PBEsol gives uranous-uranic oxide [P-62m] (started as Amm2) a volume of 15 Å3/atom. In experiments on U3O8 (C222), the volume is 15.08 Å³/atom (diffraction).